formula & symmetry & system & method & remark & result & lab value \\
\hline
ZnBeSi2P4 & I-4 & - & DFT (LDA) & - & computed band gap 1.20 eV & - \\
Ga2At3 & I4_1/amd & ε_biax = +1.5% in the (110) plane, all other strains zero & DFT-PBEsol & doubtful & density of electronic states g(E) within roughly 0.2 eV on either side of the Fermi level 0.137 states/eV per atom & - \\
AlNi2Ta & Immm & - & PBEsol+DMFT & - & computed band gap 0.00 eV & AlNi2Ta (Heusler, Fm-3m): band gap = 0 eV (a metal, no gap) \\
ordered Mg0.5Cd0.5Se & Cm & at 1 GPa & DFT-PBEsol & - & computed minimum direct energy gap 1.472 eV & - \\
TlLiGeF6 & P312 & - & DFT-r2SCAN & - & ΔEf -2.70 eV per atom & - \\
FeMn3Hf2 & R-3m & +2% uniaxial deformation along [0001], cell otherwise fixed & optB86b-vdW & - & net spin moment 0.52 μ_B/atom & - \\
InAgAuCu & I-4m2 & keeping the PdAuAgIn lattice & DFT-PBEsol & without LO-TO splitting & top zone-centre optical mode 154 cm⁻¹ & - \\
Pb2FeNbO6 & P4/mmm & - & DFT-HSE06 & - & net spin moment 0.50 μ_B/atom & - \\
Rh2IrRuCa4N4 & Fmmm & - & RPA@r2SCAN & - & ΔEf -0.52 eV per atom & - \\
T′-phase lanthanum copper oxide & - & under biaxial strain of -2.25% in the (100) plane & HISS & without LO-TO splitting & top zone-centre optical mode 534 cm⁻¹ & unstrained La2CuO4 (Cmce): highest zone-centre phonon = 684 cm⁻¹ (10 K, infrared reflectance with Kramers-Kronig analysis) \\
NaLaBaS3 & Cmcm & - & PET-OMat-S (machine-learned potential) & - & mean atomic volume 27.8 Å^3/atom & - \\
TiAl2Si & Cmcm & on the lattice of ZrAl2Si & PBEsol+DMFT & - & largest local d moment surviving at long times in the paramagnet 0.113 μ_B; maximum instantaneous local moment of a d shell 1.674 μ_B; mass enhancement factor 1.117 & - \\
Ir2PdSi2 & P4/mbm & on the lattice of Co2PdSi2 & DFT-r2SCAN & - & nearest-neighbor distance averaged over all atoms 2.351 Å; average Ir-site bond length (13 nearest neighbors) 2.577 Å & - \\
CaMgC4 & Cmmm & - & DFT (LDA) & - & effective mass of electrons 0.47 mₑ & - \\
TiKF5 & Immm & - & DFT-PBEsol & - & mean atomic volume 18.0 Å^3/atom & - \\
PbCs2I4 & C2/m & - & DFT-r2SCAN & without LO-TO splitting & top zone-centre optical mode 93 cm⁻¹ & - \\
Al7Ag & Cmmm & keeping the CuAl7 lattice & DFT-r2SCAN & - & electron-phonon resistivity at 300 K 5.1 μΩ-cm & - \\
Na2Ge2O5 (sodium digermanate) & C2/m & keeping the Na2Ti2O5 lattice & DFT-HSE06 & - & computed band gap 2.47 eV & - \\
Sr2ZnCuAs2 & P-6m2 & - & DFT-PBEsol & - & density of electronic states g(E) within roughly 0.2 eV on either side of the Fermi level 0.485 states/eV per atom; modulus of rigidity (Hill average) 34.55 GPa; Young's modulus (Voigt–Reuss–Hill average) 86.16 GPa; C11 120.4 GPa; C12 44.16 GPa; C13 30.51 GPa & - \\
Au5PtY4Ca2 & I4/mmm & - & DFT-PBEsol & - & computed band gap 0.00 eV & - \\
B1 zirconium(IV) carbide & - & under uniaxial strain of -2% in the [111] direction & DFT-r2SCAN & without LO-TO splitting & top zone-centre optical mode 421 cm⁻¹ & unstrained ZrC (Fm-3m): zone-centre TO phonon = 13 THz (zone-centre optical mode, TO and LO not distinguished) \\
Ga2Ir2Gd & I4/mmm & +2% uniaxial deformation along [001], cell otherwise fixed & PET-OMat-S (machine-learned potential) & without LO-TO splitting & top zone-centre optical mode 248 cm⁻¹ & - \\
Ta2HfAl9 & Fmmm & - & DFT-PBEsol & - & frequency of the lowest Γ-point optical mode (negative values denote imaginary frequencies) 99.56 cm⁻¹; electron-phonon coupling strength λ 0.156; electronic MFP λe (T = 300 K) 16.22 nm & - \\
Mg2AlNO2 & Cmc21 & - & DFT-HSE06 & - & mean atomic volume 11.4 Å^3/atom & - \\